First-principles data

At the HSE06 level, Na2YBiTe2Se2 (P2/m) shows a highest zone-centre vibration of the computed cell of 186.8 cm⁻¹ and an energy of mixing from Na2YBiSe4 and Na2YBiTe4 in the P2/m structure of 15.67 meV/atom. At the HSEsol level, Hf₈Fe₃Ni (P422, #89) shows a volume of 17.6 Å³/atom. At the mBEEF level, L10 IrMn (P4/mmm) shows a density of states within about 0.4 eV of the Fermi level of 1.068 states/eV per atom and a largest spin moment on one atom of 3.193 μB. At the HSE06 level, La₃ScSe₄O₄ (C2, #5) shows a formation energy of -2.64 eV/atom. According to PBEsol, β-beryllium monoxide (remark: without LO-TO splitting) has a highest zone-center phonon frequency of 967 cm-1. In experiments on BeO (bromellite, P63mc), the highest zone-centre phonon is 1097 cm⁻¹ (Raman). At the HSE06+BSE level, RbNaTiO3 (Cmcm) shows a binding energy of the lowest direct exciton of 1.602 eV, an energy of the lowest bright exciton of 3.846 eV and a refractive index at 589 nm with excitons of 1.930. According to HISS, potassium metagallate (Pna2₁, #33) (using the KAlO₂ cell parameters) has a calculated band gap of 6.24 eV. According to rev-vdW-DF2, Y3AgGa2 (P4/mmm) (remark: doubtful: it includes the strain energy of another functional's geometry) has a formation energy of -0.54 eV/atom. According to PET-OMat-S+D3(BJ) (machine-learned potential), LaYO4 (Cm) has a shear modulus (Hill average) of 52.95 GPa, a Young's modulus (Hill average) of 140.5 GPa, a Poisson's ratio (Hill average) of 0.327, a longitudinal speed of sound in a polycrystal of 5.983 km/s, a transverse speed of sound in a polycrystal of 3.036 km/s and an elastic Debye temperature of 419.8 K. At the optPBE-vdW level, NbSn2PtS8 (P2/m) shows a volume of 22.8 Å³/atom. At the r²SCAN+SOC level, HfPtAl (P6₃/mmc, #194) shows a density of states within about 0.2 eV of the Fermi level of 0.731 states/eV per atom. At the r²SCAN+D3(BJ)-ATM level, NKN (R3m, #160) shows a lowest optical phonon at the zone centre (negative if imaginary) of -53.71 cm⁻¹, a mean electronic relative permittivity of 4.867, a long-wavelength refractive index (mean over directions) of 2.206 and a birefringence (extraordinary less ordinary index) of -0.088. Experimentally, KNaNb2O6 (alloy, Amm2) has an electronic permittivity of 4.8 (99% dense, 295 K, oscillator fit to infrared reflectivity and THz spectra). Experimentally, Na0.5K0.5NbO3 (alloy, Amm2) has a refractive index of 2.23 (film, at 670 nm, along c, 298 K, approximate value, waveguide refractometry). According to MS0, Cs₂SrCaBr₆ (Fm3̄m, #225) has a formation energy of -2.23 eV/atom. According to PBEsol, CsCdAs (P4/nmm) has a bulk modulus of 21 GPa. According to rVV10, SnIn₄Te₇ (P3̄m1, #164) has a formation energy of -0.24 eV/atom. At the PBEsol level, YLuV₂O₈ (I4̄m2, #119) shows an elastic constant C33 of 317.6 GPa, an elastic constant C44 of 46.45 GPa, a Poisson's ratio (Hill average) of 0.334, a longitudinal speed of sound in a polycrystal of 6.337 km/s, a transverse speed of sound in a polycrystal of 3.161 km/s and an elastic Debye temperature of 450.4 K. According to HSE12, WC-type niobium(III) nitride has a calculated band gap of 0.00 eV. In the lab, NbN (Fm-3m) shows a band gap of 0 eV (a metal, no gap). At the LAK level, NbNiGe (I4/mmm, #139) shows a volume of 14.8 Å³/atom. At the r2SCAN level, Ru₇Ir (P6̄m2, #187) shows a phonon-limited resistivity at 300 K of 7.7 μΩ cm. According to MS0, HfIrCuAl (F4̄3m, #216) has a density of states within about 0.2 eV of the Fermi level of 0.564 states/eV per atom and a mean Fermi velocity of 4.405 10⁵ m/s. At the WC level, MnIrCoPb (F4̄3m, #216) (under an applied pressure of 12 GPa) shows a density of states within about 0.2 eV of the Fermi level of 0.291 states/eV per atom, a mean Fermi velocity of 6.029 10⁵ m/s, a spin polarisation near the Fermi level of 80.39 % and a largest spin moment on one atom of 3.343 μB. According to vdW-DF-cx, ditantalum pentoxide (Cmmm, #65) has a volume of 13.9 Å³/atom. In experiments on Ta2O5 (Pmmm), the volume is 12.73 Å³/atom (diffraction). According to PBEsol, PbTi₂SnO₆ (R3m, #160) has a density of 6.957 g/cm³, a mean distance to the nearest neighbour of 1.961 Å, a lattice constant a of 5.559 Å, a lattice constant c of 13.85 Å and a mean distance from the Ti site to its 6 nearest neighbours of 1.994 Å. According to PBEsol, ordered Ga₀.₅Al₀.₅P (R3m, #160) ((0001) biaxial strain, ε = -0.75%) has a lowest optical phonon at the zone centre (negative if imaginary) of 89.05 cm⁻¹. At the HSE12s level, IrNiSn₄ (R3̄m, #166) shows a density of states within about 0.2 eV of the Fermi level of 0.306 states/eV per atom. At the r2SCAN level, SrMgCu₂Si₂ (P3̄m1, #164) shows a density of states within about 0.2 eV of the Fermi level of 0.392 states/eV per atom, a Drude plasma energy (mean over directions) of 4.781 eV, a Drude plasma energy (in the basal plane) of 5.076 eV, a Drude plasma energy (along c) of 4.127 eV, a resistivity times mean free path, ρλ (mean over directions) of 14.45 10⁻¹⁶ Ω m² and a resistivity times mean free path, ρλ (in the basal plane) of 13.24 10⁻¹⁶ Ω m². According to HSE06, MgAgAs (P4/nmm, #129) (using the MgAgSb cell parameters) (remark: without LO-TO splitting) has a highest zone-center phonon frequency of 202 cm-1. According to LDA, Ca₃PdAl₃Ge₂ (P6̄2m, #189) has a formation energy of -0.73 eV/atom. According to DD-r²SCANH, cesium hexafluoroniobate(V) (R3̄m, #166) has a calculated smallest direct gap of 11.29 eV. According to PET-OMAD-S (machine-learned potential), Zr₄AlB₇ (P6̄m2, #187) has an elastic Debye temperature of 793.3 K. At the PBEsol level, TlScTe₂ (R3m, #160) shows a formation energy of -0.89 eV/atom. At the PBEsol level, BeZn4Se3Te2 (Imm2) shows a bulk modulus of 60 GPa.